Simulation summary

Q: What does r²SCAN give for CaCu$_4$P$_2$ (R$\bar{3}$m) (+1% biaxial strain parallel to (0001), zero out-of-plane strain)?
A: The lowest optical phonon at the zone centre (negative if imaginary) is 63.05 cm⁻¹.

Task: estimate the PBEsol+U result for LaLuCu$_2$O$_2$Se$_2$ (P4mm).
Answer: theoretical smallest direct gap 1.222 eV

Task: estimate the r²SCAN result for CaCu$_2$C$_2$ (Fddd).
Answer: density of states within about 0.2 eV of the Fermi level 0.489 states/eV per atom

Task: estimate the HSE06 result for CsScSe$_2$ (R$\bar{3}$m) (using the CsScS$_2$ cell parameters).
Answer: theoretical band gap 1.92 eV

Task: estimate the PET-OMat-S (machine-learned potential) result for MgTe (R3m) (at 2 GPa).
Answer: volume 32.8 Å³/atom
Measurements on MgTe (P63mc) at ambient pressure find a volume of 33.00 Å³/atom (diffraction).

Q: What does PBEsol give for KLaTi$_2$O$_6$ (C2/m) (remark: doubtful)?
A: The mean electron effective mass is 1.70 m_e.

Q: What does PBEsol give for Sc$_2$Co$_3$Ir (R$\bar{3}$m)?
A: The lowest optical phonon at the zone centre (negative if imaginary) is 108.0 cm⁻¹.

Q: What does PBEsol+D3(BJ) give for KNaLiP (R3m) (remark: doubtful: it includes the strain energy of another functional's geometry)?
A: The formation energy is -0.40 eV/atom.

Task: estimate the r²SCAN result for Ba$_3$Lu$_2$O$_7$ (I4/mmm) (+1% (110) biaxial strain).
Answer: lattice constant a 4.285 Å, lattice constant c 22.08 Å, density 7.157 g/cm³, mean distance to the nearest neighbour 2.302 Å, shortest distance from Ba to its first shell of neighbours 2.624 Å and longest distance from Ba to its first shell of neighbours 3.068 Å

Task: estimate the GLLB-SC result for In2GaAlP4 (Pm) (-1% uniaxial strain along [010]).
Answer: theoretical band gap 1.82 eV
Measurements on unstrained Al0.25Ga0.25In0.5P (alloy, F-43m) find a band gap of 2.25 eV (disordered alloy, at direct-indirect crossover composition).

Task: estimate the r²SCAN result for barium triselenide (BaSe$_3$) (P$\bar{4}$2$_1$m) (pressure: 1 GPa).
Answer: change in volume -2.802 %

Q: What does PBEsol give for ordered ZnS$_{0.6}$Se$_{0.4}$ (C2)?
A: The volume is 20.4 Å³/atom.

Task: estimate the PET-OMat-S (machine-learned potential) result for Ga$_4$AsN$_3$ (P$\bar{4}$3m) (remark: metallic, and in good metals electrons carry most of the heat; the lattice part leaves out scattering by electrons, so may be too high).
Answer: mean lattice thermal conductivity at 300 K 24.07 W/(m K) and mean lattice thermal conductivity at 300 K with a single isotope of each element 24.64 W/(m K)

Task: estimate the RS-DDH result for lithium peroxide (LiO) (P4$_2$/mnm) (pressure: 12 GPa).
Answer: theoretical band gap 7.66 eV
Experimentally, LiO (P63/mmc) at ambient pressure has an optical gap of 3.0 eV (powder, 295 K, UV/Vis diffuse reflectance).

Q: What does HSE06 give for wolframite-type magnesium tungstate (-2% (001) biaxial strain)?
A: The theoretical smallest direct gap is 5.083 eV, the energy relative to the unstrained cell is 7.658 meV/atom and the mean in-plane stress, positive in tension is -5.802 GPa.
Experiment gives unstrained MgWO4 (P2/c) a band gap of 4.95 eV (77 K, excitation threshold of thermally stimulated luminescence).

Task: estimate the HSE06+D3 result for AsSeCl (P3m1).
Answer: theoretical band gap 1.77 eV

Task: estimate the HSE06 result for In$_2$CoNiSb$_2$ (R3m) (+1% (10$\bar{1}$0) biaxial strain).
Answer: volume 19.6 Å³/atom

Task: estimate the GW (G0W0@r²SCAN) result for γ-gallium selenide (R3m) (applied [11$\bar{2}$0]–[1$\bar{1}$00] shear of +4.5%).
Answer: theoretical smallest direct gap 2.259 eV
In experiments on unstrained GaSe (R3m), the band gap is 2.0 eV.

Q: What does WC give for MgB$_2$C$_2$ (Pnnm) (pressure: 20 GPa)?
A: The volume is 8.0 Å³/atom.

Q: What does SCAN give for Li4Mg2ZnCdAs4 (I-42m)?
A: The volume is 19.1 Å³/atom.

Q: What does PBEsol give for AgCd$_2$GaTe$_4$ (Pmn2$_1$) (remark: without LO-TO splitting)?
A: The highest zone-center phonon frequency is 201 cm-1.

Q: What does PBEsol give for WCo5 (P-62m) (on the lattice of CuCo5) (remark: without LO-TO splitting)?
A: The highest zone-center phonon frequency is 317 cm-1.

Q: What does HSE06 give for chalcopyrite CuInS2 (I-42d) (+3% biaxial strain in the (001) plane)?
A: The lowest optical phonon at the zone centre (negative if imaginary) is 69.76 cm⁻¹.

Task: estimate the r²SCAN result for ScHfO$_2$ (P6$_3$/mmc) (using the ScHfN$_2$ cell parameters).
Answer: density of states within about 0.2 eV of the Fermi level 0.429 states/eV per atom

Task: estimate the mBJ result for CsKPdH$_2$ (I4mm).
Answer: hole mass (harmonic mean over directions) 2.222 m_e

Q: What does HSE12 give for Ti$_3$V$_3$C$_5$N (P4/mmm)?
A: The volume is 9.2 Å³/atom.

Q: What does r²SCAN give for SrPt$_2$SiAl (I$\bar{4}$m2) (using the SrPt$_2$GaAl cell parameters)?
A: The phonon-limited resistivity at 300 K is 21.6 μΩ cm.

Q: What does PBEsol give for K2SrSnS4 (I-42m)?
A: The volume is 26.1 Å³/atom.

Task: estimate the PET-OMat-S (machine-learned potential) result for MoTaC2 (P63/mmc).
Answer: lowest optical phonon at the zone centre (negative if imaginary) 84.10 cm⁻¹

Q: What does PET-OMAD-S (machine-learned potential) give for InGa$_2$P$_2$As (Cm)?
A: The bulk modulus is 68 GPa.

Task: estimate the PBEsol result for SnCd$_3$STe$_3$ (Pm) (using the SnGe$_3$STe$_3$ cell parameters) (remark: without LO-TO splitting).
Answer: highest zone-center phonon frequency 194 cm-1

Q: What does HSE06+D3 give for TiAs2S6 (R3) (+0.75% biaxial strain in the (0001) plane)?
A: The lattice constant a is 6.236 Å, the lattice constant c is 19.88 Å, the density is 2.903 g/cm³, the mean distance to the nearest neighbour is 2.196 Å, the shortest distance from As to its first shell of neighbours is 2.165 Å and the longest distance from As to its first shell of neighbours is 2.346 Å.